DFT results

When AlWMo [Imm2] is calculated with SCAN, the mean density of states in a window of roughly ±0.2 eV centred on EF is 0.591 states/eV per atom and the mean magnitude of the group velocity on the Fermi surface is 5.197 10⁵ m/s.

When beta-silver telluride [P2_1/c] ((010) biaxial strain, ε = -0.8%) is calculated with PBEsol, the calculated energy gap is 0.00 eV. In experiments on unstrained Ag2Te (P21/c), the band gap is 0.06 eV.

When an isolated sheet of Nb2Se3Te is calculated with PBE, the formation energy from the elements is -0.75 eV per atom.

When ZrTiS3Se [P3m1] is calculated with rev-vdW-DF2, the volume per atom is 21.4 Å³/atom.

We ran PBE0@PBE on Si2CO6 [C2] and found that its calculated minimum direct band gap is 8.883 eV.

We ran PBE on Mo6SbS8 [R-3] and found that its volume per atom is 18.6 Å³/atom.

When SnZn2O3 [P3m1] is calculated with r²SCAN, the volume per atom is 13.7 Å³/atom.

When half-Heusler HfPdSn is calculated with PBE, the softest optical mode frequency at q = 0 (negative if unstable) is 145.6 cm⁻¹.

When B2 NbRu [Pm-3m] is calculated with rev-vdW-DF2, the formation energy from the elements is -0.17 eV per atom.

When LaAlO3 [P3m1] is calculated with PBEsol, the volume per atom is 13.0 Å³/atom. Experimentally, LaAlO3 (Pm-3m) has a volume of 11.08 Å³/atom (diffraction).

When Pb4C3Ge [P-4m2] is calculated with r²SCAN (remark: doubtful), the mean density of states in a window of roughly ±0.2 eV centred on EF is 0.171 states/eV per atom.

When Sr2PbTiO6 [P4mm] is calculated with PBEsol, the mh* (harmonic average over directions) is 1.433 m0 and the total-energy difference E − E_P4/mmm is -20.30 meV per atom.

When NaLaHf2O6 [Amm2] (lattice fixed to that of NaLaPb2O6) is calculated with PBEsol, the avg. NN distance rNN is 2.150 Å and the average distance from the Hf site to its 6 nearest neighbors is 2.130 Å.

When In4GaP3As2 [R3m] (-2.4% biaxial strain in the (0001) plane) is calculated with PBE+D3, the volume per atom is 25.6 Å³/atom.

When Y3CF5 [P-62m] is calculated with SevenNet-l3i5 (machine-learned potential), the volume per atom is 14.4 Å³/atom.

When A15 Nb3Bi is calculated with r²SCAN, the mass density is 10.56 g/cm^3, the avg. NN distance rNN is 2.756 Å, the unit-cell parameter a is 5.353 Å and the average distance from the Bi site to its 12 nearest neighbors is 2.992 Å. When it is measured, a = 5.32 Å (A15).

When Sr2HfSnO6 [P4/mbm] is calculated with PBEsol, the volume per atom is 13.4 Å³/atom.

When Ba3HfZr2O9 [P4/mmm] is calculated with r²SCAN, the calculated energy gap is 3.78 eV.

We ran PBE on InGaNSb [R3m] (remark: doubtful) and found that its mean magnitude of the group velocity on the Fermi surface is 4.449 10⁵ m/s.

When RuCuAl12 [Amm2] (at 2.5 GPa) is calculated with PBEsol, the volume per atom is 15.3 Å³/atom.

We ran PBEsol on MoAg [Cmmm] (sheared by +0.75% between the [010] and [100] axes) and found that its avg. NN distance rNN is 2.622 Å, its shortest Mo nearest-neighbour distance is 2.622 Å and its first-shell Mo bond distance (max.) is 3.346 Å.

We ran PBE on Ga4PSb3 [Cm] (remark: doubtful) and found that its mean density of states in a window of roughly ±0.2 eV centred on EF is 0.033 states/eV per atom.

When CuAu-ordered InGaSb2 [P-4m2] is calculated with LDA (VWN), the calculated energy gap is 0.00 eV. In experiments on Ga0.5In0.5Sb (alloy, F-43m), the band gap is 0.43 eV.

When Ti3SiO8 [P2/m] ((001) biaxial strain, ε = -3.6%) is calculated with GFN1-xTB (tight binding), the volume per atom is 8.6 Å³/atom.

We ran PBE+U on CuNiWO4 [Cmcm] and found that its unit-cell parameter a is 5.615 Å, its unit-cell parameter b is 9.176 Å and its unit-cell edge length c is 6.478 Å.

We ran PBE on TlLuO2 [R-3m] and found that its conduction-band effective mass is 0.61 m0.

We ran GW (G₀W₀@PBE) on CsCl-type rubidium iodide [Pm-3m] ((001) biaxial strain, ε = +1%) and found that its calculated energy gap is 5.48 eV. As measured, unstrained RbI (rocksalt, Fm-3m) has a band gap of 6.1 eV.

We ran GFN1-xTB (tight binding) on skippenite (Bi2Se2Te) [R-3m] and found that its volume per atom is 27.3 Å³/atom. When Bi2Se2Te (R-3m) is measured, the volume is 29.43 Å³/atom (diffraction).

We ran MACE-MPA-0 (machine-learned potential) on kyawthuite (bismuth antimonate) [C2/c] and found that its volume per atom is 14.0 Å³/atom. Experimentally, it has a volume of 12.86 Å³/atom (293 K, diffraction).

We ran rev-vdW-DF2 on GaB5N3P3 [P-6m2] and found that its formation energy from the elements is 0.14 eV per atom.

We ran WC on alpha-aluminum fluoride (under 2 GPa) and found that its conduction-band effective mass is 0.58 m0.

When CdHg3Zn2Se6 [P3m1] is calculated with Stillinger-Weber (force field), the shear modulus (VRH average) is 22.82 GPa, the modulus of elasticity (Hill average) is 60.38 GPa, the elastic constant C11 is 96.35 GPa, the elastic constant C12 is 43.79 GPa, the elastic constant C13 is 36.66 GPa and the elastic constant C33 is 86.08 GPa.